Simulation summary

crystal & symmetry & system & method & remark & result & expt. \\
\hline
tetragonal Cu$_4$Sn & I4/m & - & AM05 & - & DOS within ~0.2 eV of E$_F$ 0.255 states/eV per atom & - \\
trigonal TaWMo$_4$ & P$\bar{3}$m1 & - & AM05 & - & DOS within ~0.2 eV of E$_F$ 0.463 states/eV per atom & - \\
monoclinic Sc$_3$Se$_2$S$_2$ & C2/m & biaxially strained by +2% in the (001) plane & MS-PBEl & - & DOS within ~0.2 eV of E$_F$ 0.302 states/eV per atom & - \\
B2 CoHf & Pm$\bar{3}$m & - & HSE06 hybrid DFT & not the ground state & DOS within ~0.2 eV of E$_F$ 0.262 states/eV per atom; spin polarization P close to the Fermi level 65.81 %; maximum atom-resolved spin moment 1.696 μB & - \\
hcp calcium & - & - & HSE06 hybrid DFT & doubtful & DOS within ~0.2 eV of E$_F$ 0.883 states/eV per atom & - \\
tetragonal HfVGe & P4/nmm & - & r2SCAN-L & - & DOS within ~0.2 eV of E$_F$ 0.395 states/eV per atom & - \\
NiCu4Sn & F-43m & on the lattice of AuCu4Sn & GGA-PBEsol & - & DOS within ~0.2 eV of E$_F$ 0.609 states/eV per atom & - \\
manganese aluminum boride MAB phase & - & biaxially strained by +2% in the (001) plane & BEEF-vdW & - & DOS within ~0.2 eV of E$_F$ 0.500 states/eV per atom; spin polarization P close to the Fermi level 23.95 %; maximum atom-resolved spin moment 0.467 μB; E(ε) − E(0) 11.41 meV/atom; average in-plane stress (σ$_{xx}$ + σ$_{yy}$)/2 (tensile > 0) 9.766 GPa & unstrained Mn2AlB2 (Cmmm): ordered moment 0.71 μB (for Mn, 1.6 K, neutron powder diffraction) \\
monoclinic Cu$_5$In & C2/m & - & DFT-LDA & - & DOS within ~0.2 eV of E$_F$ 0.309 states/eV per atom & - \\
B20 PtAl & P2$_1$3 & sheared by +1.5% between the [110] and [001] axes & LDA (VWN) & - & DOS within ~0.2 eV of E$_F$ 0.209 states/eV per atom & - \\
Y2CoRu3P4 & C222 & +1% biaxial strain in the (001) plane & GGA-PBEsol & - & DOS within ~0.2 eV of E$_F$ 0.524 states/eV per atom; E(ε) − E(0) 3.359 meV/atom; average in-plane stress (σ$_{xx}$ + σ$_{yy}$)/2 (tensile > 0) 3.583 GPa & - \\
orthorhombic LaScNiCu & Amm2 & - & HSE06 hybrid DFT & - & DOS within ~0.2 eV of E$_F$ 0.637 states/eV per atom & - \\
tetragonal BaLaZr$_2$O$_6$ & P4/mmm & - & r2SCAN meta-GGA & - & DOS within ~0.2 eV of E$_F$ 0.382 states/eV per atom & - \\
tetragonal LaTi$_2$InC & P4/mmm & in the LaTi$_2$AlC lattice & r2SCAN+SOC & doubtful: the cells may be in different spin or electronic states, so their differences needn't come from the stated change & DOS within ~0.2 eV of E$_F$ 0.659 states/eV per atom & - \\
rhombohedral PtNi & R$\bar{3}$m & biaxially strained by -0.5% in the (11$\bar{2}$0) plane & LDA+SOC & - & DOS within ~0.2 eV of E$_F$ 1.641 states/eV per atom; maximum atom-resolved spin moment 0.679 μB; largest absolute orbital contribution to an atom's magnetic moment 0.063 μB & unstrained Ni0.5Pt0.5 (alloy, Fm-3m): ordered moment 0.28 μB (for Ni, magnetic diffuse neutron scattering) \\
orthorhombic Ge$_8$SiC & Imm2 & biaxially strained by -3.6% in the (001) plane & WC & - & DOS within ~0.2 eV of E$_F$ 0.112 states/eV per atom & - \\
monoclinic Cu$_2$HgSnSTe$_3$ & Cm & - & SG4 & - & DOS within ~0.2 eV of E$_F$ 0.081 states/eV per atom & - \\
rhombohedral Hf$_2$GaSi$_3$ & R$\bar{3}$m & in the Hf$_2$GaAl$_3$ lattice & optB88-vdW & - & DOS within ~0.2 eV of E$_F$ 0.581 states/eV per atom & - \\
tetragonal HfRu$_2$In & P4/mmm & - & GGA-PBEsol & - & DOS within ~0.2 eV of E$_F$ 0.594 states/eV per atom; Fermi-surface average of v$_F$ 4.097 10⁵ m/s; Voigt–Reuss–Hill shear modulus 90.36 GPa; Hill-averaged Young's modulus 236.2 GPa; elastic tensor component C$_{11}$ 314.8 GPa; elastic tensor component C$_{12}$ 138.2 GPa & - \\
orthorhombic BaSrCu$_3$O$_5$ & Amm2 & - & r2SCAN+rVV10 & - & DOS within ~0.2 eV of E$_F$ 0.319 states/eV per atom & - \\
ZrHfAg & P4/nmm & on the lattice of ZrTaAg & WC & - & DOS within ~0.2 eV of E$_F$ 1.239 states/eV per atom & - \\
Mn3CrRu4 & Im-3m & - & GGA-PBEsol & - & DOS within ~0.2 eV of E$_F$ 0.830 states/eV per atom; spin polarization P close to the Fermi level 36.73 %; Voigt–Reuss–Hill shear modulus 108.4 GPa; Hill-averaged Young's modulus 284.3 GPa; elastic tensor component C$_{11}$ 332.2 GPa; elastic tensor component C$_{12}$ 211.8 GPa & - \\
cubic VRuIrGa & F$\bar{4}$3m & under an applied pressure of 3 GPa & r2SCAN meta-GGA & - & DOS within ~0.2 eV of E$_F$ 0.666 states/eV per atom; Fermi-surface average of v$_F$ 1.812 10⁵ m/s; spin polarization P close to the Fermi level 97.14 %; maximum atom-resolved spin moment 1.070 μB & - \\
orthorhombic CoAuIn & Imma & - & GGA-PBEsol & - & DOS within ~0.2 eV of E$_F$ 0.893 states/eV per atom; Voigt–Reuss–Hill shear modulus 57.25 GPa; Hill-averaged Young's modulus 149.5 GPa; Poisson's ratio ν$_H$ in the Hill approximation 0.305; polycrystalline longitudinal sound velocity 4.205 km s⁻¹; v$_t$ (polycrystal) 2.226 km s⁻¹ & - \\